DFT results

- LaVO4 (lanthanum vanadate) [#14], no spin: r2SCANh calculated band-gap energy 4.9 eV [expt.: LaVO4 (monoclinic monazite, P21/c): band gap 3.5 eV (powder)]
- CsRb2Au3Bi2 [#166]: DFT (r2SCAN) calculated band-gap energy 1.3 eV
- CrRu3Al2 [#164]: DFT (r2SCAN) calculated band-gap energy 0.0 eV
- MgTaN2 [#58], no spin: DFT (r2SCAN) calculated band-gap energy 0.4 eV
- MgZn3S4 [#5]: hybrid DFT (HSE06) calculated band-gap energy 3.1 eV [expt.: Zn0.75Mg0.25S (alloy, P63mc): band gap 3.95 eV (film, 300 K, optical transmission)]
- MgAgBi [#216]: r2SCAN+rVV10 calculated band-gap energy 0.0 eV
- LiCaCu3Ru3O12 [R-3]: r2SCAN+U calculated band-gap energy 0.0 eV
- GeSbSe4 [C2/c]: r2SCAN+rVV10 calculated band-gap energy 1.6 eV
- Cu4O [#15]: DFT (r2SCAN) calculated band-gap energy 0.0 eV
- Y2GaP [#63]: DFT (r2SCAN) calculated band-gap energy 0.0 eV
- half-Heusler LiMnAs: hybrid DFT (HSE06) calculated band-gap energy 1.7 eV
- Li3NbTe4 [P-43m]: hybrid DFT (HSE06) calculated band-gap energy 2.1 eV
- Ni3Mo8N12 [#162]: DFT (r2SCAN) calculated band-gap energy 0.0 eV
- ScPtSi [Pnma]: DFT (r2SCAN) calculated band-gap energy 0.0 eV
- BiGaO3 [#62]: hybrid DFT (HSE06) calculated band-gap energy 4.0 eV
- ScBP2 [I-42d]: DFT (r2SCAN) calculated band-gap energy 0.0 eV
- NdFeTe3 [#129]: HSE06+D3 (remark: 4f levels left out) calculated band-gap energy 0.0 eV
- Ca6Pd5RhF24 [Fmmm]: hybrid DFT (HSE06) calculated band-gap energy 2.9 eV
- CsCu2F6 [#141]: hybrid DFT (HSE06) calculated band-gap energy 0.0 eV
- Rb2HfW3O12 [#166]: hybrid DFT (HSE06) calculated band-gap energy 4.0 eV
- CdCr3S4 [#31]: hybrid DFT (HSE06) calculated band-gap energy 1.4 eV
- SrCuScTe3 [#63]: r2SCAN+rVV10 calculated band-gap energy 0.5 eV
- MgTe (magnesium telluride) [#36]: hybrid DFT (HSE06) calculated band-gap energy 2.0 eV [expt.: MgTe (zincblende, F-43m): band gap 3.4 eV (direct, low temperature)]
- FeSe [I-4m2]: r2SCAN+rVV10 calculated band-gap energy 0.4 eV
- Mg3InN3 [#137]: DFT (r2SCAN) calculated band-gap energy 1.2 eV
- Sc4FeBe [P2/m]: DFT (r2SCAN) calculated band-gap energy 0.0 eV
- MgCd2TeSe2 [#119]: hybrid DFT (HSE06) calculated band-gap energy 1.8 eV
- KSbN2 [#122]: hybrid DFT (HSE06) calculated band-gap energy 2.8 eV
- Pd3TiO5 [#10]: hybrid DFT (HSE06) calculated band-gap energy 1.0 eV
- Sc2InN3 [C2/m]: DFT (r2SCAN) calculated band-gap energy 1.8 eV
- alpha-Sr2VO4 [#139]: hybrid DFT (HSE06) calculated band-gap energy 2.4 eV [expt.: Sr2VO4 (I4/mmm): band gap 0.2 eV (film, optical conductivity)]
- Ca3AlSb3 [Pnma]: DFT (r2SCAN) calculated band-gap energy 0.6 eV [expt.: band gap 0.65 eV]